DFT results

1. BiGaS3 [Ama2, no. 40]: HSE06 hybrid DFT calculated least direct gap 2.51 eV, calculated band gap with spin-orbit coupling 1.95 eV
2. NbPd3 [P63/mmc]: r2SCAN meta-GGA volume 15.3 Å³/atom; vs experiment: NbPd3 (I4/mmm): volume 14.90 Å³/atom (diffraction)
3. CsGaTi2O6 [Immm]: HSE06 hybrid DFT calculated least direct gap 4.73 eV
4. K2Ti3O6 [P2_1/m, no. 11]: r2SCAN meta-GGA largest atomic moment 0.41 μB, magnetisation 0.00 T